First-principles data

Crystal, Space group, Case, Method, Remark, Volume [Å³/atom], measured
pyrite-type ZnO2, -, uniaxial strain ε = +3% along [110], PBEsol, -, 9.7, -
C2H12N12O4, No. 15, at 3 GPa, HSE06+D3, -, 8.3, "C2H12N12O4 (C2/c) at ambient pressure: volume = 9.21 Å³/atom (173 K, diffraction)"
CH3N3O2S, P-1, +3% uniaxial strain along [001], HSE06+D3, -, 11.5, "unstrained CH3N3O2S (P-1): volume = 11.45 Å³/atom (120 K, diffraction)"
C6H10Cl4N4Sn, P-1, at 4 GPa, HSE06+D3, -, 11.3, -
NiSiP2, Ima2, -, PET-OMat-S (machine-learned potential), -, 17.1, -
La2NiO4, I4/mmm, -, r2SCAN, -, 13.4, volume = 13.61 Å³/atom (diffraction)
MoPd3Si5, P3m1, -, HSE06, -, 16.0, -
Zr5Ti3Co2Ag6, No. 107, at 2.5 GPa, r2SCAN, doubtful, 17.6, -
MgCuZn2O4, No. 121, at 2 GPa, BEEF-vdW, -, 12.2, -
KAlSeTe, No. 9, -, PBEsol, -, 31.7, -
Ti4PtCu3, No. 25, -, PBEsol, -, 14.2, -
Mo3GeSi5, No. 107, -1% equibiaxial strain in (110), PET-OMAD-S (machine-learned potential), -, 13.3, -